{"compound": "InCuC2O6", "space_group": "R-3", "system": "at 3 GPa", "method": "PET-OMat-S (machine-learned potential)", "volume per atom [Å^3/atom]": 10.5}
{"compound": "PbGeS2Se2", "system": "sheet", "method": "PBEsol", "electronic density of states near the Fermi level (within about 0.2 eV) [states/eV per atom]": 0.248}
{"compound": "rock-salt thallium(I) chloride", "space_group": "Fm-3m", "measured": "TlCl (Pm-3m): shear modulus 9.3 GPa, Young's modulus 25 GPa, Poisson's ratio 0.33", "method": "PBEsol", "Hill-averaged shear modulus G_H [GPa]": 7.61, "E_VRH [GPa]": 20.61, "ΔE relative to the CsCl-type structure [meV atom⁻¹]": -1.06, "Poisson's ratio (Hill)": 0.354}
{"compound": "MoNb3O8", "space_group": "C222", "system": "uniaxially strained by +1.5% along [001]", "method": "PBE", "electronic density of states near the Fermi level (within about 0.4 eV) [states/eV per atom]": 0.168}
{"compound": "CaAg2SiO4", "space_group": "I-42m", "method": "SevenNet-0 (machine-learned potential)", "single-crystal elastic constant C11 [GPa]": 120.7, "single-crystal elastic constant C12 [GPa]": 68.96, "single-crystal elastic constant C13 [GPa]": 39.12, "single-crystal elastic constant C33 [GPa]": 170.8, "single-crystal elastic constant C44 [GPa]": 13.25}
{"compound": "PdTiSi2", "space_group": "Pmn21", "system": "uniaxially strained by -1% along [001]", "method": "PBEsol", "unit-cell edge length a [Å]": 3.919, "cell length b [Å]": 5.749, "lattice parameter c [Å]": 4.991, "volumetric mass density [g/cc]": 6.216, "nearest-neighbor distance averaged over all atoms [Å]": 2.515, "distance from silicon to the closest atom in its first coordination shell [Å]": 2.491}
{"compound": "MoW2NbSe8", "space_group": "P3m1", "system": "at 4 GPa", "method": "rev-vdW-DF2", "volume per atom [Å^3/atom]": 19.5}
{"compound": "WO2Se", "space_group": "P4/mmm", "method": "PW91", "computed band gap [eV]": 0.00}
{"compound": "Al2Ga3Y2N7", "space_group": "R3m", "method": "PBE", "conduction-band effective mass [m0]": 0.40}
{"compound": "Pb3HfZrNbO9", "space_group": "P3m1", "system": "on the lattice of Pb3HfZrTiO9", "method": "PBEsol", "remark": "doubtful", "electronic density of states near the Fermi level (within about 0.4 eV) [states/eV per atom]": 0.262}
{"compound": "CaCd2As2", "space_group": "P-3m1", "system": "on the lattice of CaCd2Sb2", "method": "PBEsol0", "computed band gap [eV]": 0.85}
{"compound": "CaSc2HfO6", "space_group": "R32", "method": "SevenNet-l3i5 (machine-learned potential)", "volume per atom [Å^3/atom]": 12.5}
{"compound": "ordered PbTi0.5Hf0.5O3", "space_group": "P4/mmm", "method": "r2SCAN", "remark": "doubtful: it includes the strain energy of another functional's geometry", "E_f [eV/atom]": -2.70}
{"compound": "WReS2Se2", "space_group": "P3m1", "method": "LDA", "remark": "doubtful: it includes the strain energy of another functional's geometry", "E_f [eV/atom]": -0.55}
{"compound": "FeRbCl3", "space_group": "P63/mmc", "measured": "a = 7.06, c = 6.02 Å (CsNiCl3 type)", "method": "r2SCAN", "unit-cell edge length a [Å]": 7.114, "lattice parameter c [Å]": 5.883, "volumetric mass density [g/cc]": 3.190, "nearest-neighbor distance averaged over all atoms [Å]": 2.692, "distance from chlorine to the closest atom in its first coordination shell [Å]": 2.475, "longest Cl–neighbour distance in the first coordination sphere [Å]": 2.475}
{"compound": "OsTeSe", "space_group": "Pmn21", "system": "at the lattice parameters of FeTeSe", "method": "PBEsol", "Hill-averaged shear modulus G_H [GPa]": 94.12, "E_VRH [GPa]": 251.5, "Poisson's ratio (Hill)": 0.336, "longitudinal acoustic velocity (polycrystalline average) [km s⁻¹]": 5.604, "transverse acoustic velocity v_T in polycrystalline form [km s⁻¹]": 2.786}
{"compound": "ordered Ga0.25Al0.75P0.25Sb0.75", "space_group": "Cm", "method": "PBEsol", "volume per atom [Å^3/atom]": 26.7}
{"compound": "Cu2Ca3O4Cl2", "space_group": "I4/mmm", "system": "uniaxially strained by +1.2% along [001]", "measured": "unstrained Cu2Ca3O4Cl2 (I4/mmm): a = 3.861, c = 21.349 Å (powder X-ray diffraction)", "method": "r2SCAN", "unit-cell edge length a [Å]": 3.832, "lattice parameter c [Å]": 21.80, "volumetric mass density [g/cc]": 3.966, "nearest-neighbor distance averaged over all atoms [Å]": 2.233, "distance from calcium to the closest atom in its first coordination shell [Å]": 2.464, "longest Ca–neighbour distance in the first coordination sphere [Å]": 2.494}
{"compound": "AlGa2P3", "space_group": "I-4m2", "system": "at 4 GPa", "method": "GW (G₀W₀@PBE)", "computed E_g (direct) [eV]": 2.450}
{"compound": "Mn2CoLi5O8", "space_group": "C2", "method": "r2SCAN", "largest single-site spin moment (m_max) [Bohr magnetons]": 2.870}
{"compound": "SnHfSr2O6", "space_group": "C2/m", "method": "SevenNet-0+D3(BJ) (machine-learned potential)", "Hill-averaged shear modulus G_H [GPa]": 70.89, "E_VRH [GPa]": 184.3, "Poisson's ratio (Hill)": 0.300, "longitudinal acoustic velocity (polycrystalline average) [km s⁻¹]": 5.975, "transverse acoustic velocity v_T in polycrystalline form [km s⁻¹]": 3.195, "Debye temperature Θ_D from the average sound velocity [K]": 445.2}
{"compound": "Bi2Ag2Au", "space_group": "Cmce", "system": "at 0.5 GPa", "method": "r2SCAN", "unit-cell edge length a [Å]": 10.79, "cell length b [Å]": 8.724, "lattice parameter c [Å]": 4.972, "volumetric mass density [g/cc]": 11.79, "nearest-neighbor distance averaged over all atoms [Å]": 2.919, "distance from silver to the closest atom in its first coordination shell [Å]": 2.854}
{"compound": "MoSnSe4", "space_group": "P2/m", "method": "rVV10", "electronic density of states near the Fermi level (within about 0.2 eV) [states/eV per atom]": 0.555}
{"compound": "PtNiSi2", "space_group": "Pmn21", "system": "-1% biaxial strain in the (001) plane", "method": "PBE", "electronic density of states near the Fermi level (within about 0.2 eV) [states/eV per atom]": 0.282, "strain energy per atom [meV atom⁻¹]": 2.438, "mean biaxial stress (tension positive) [GPa]": -2.806}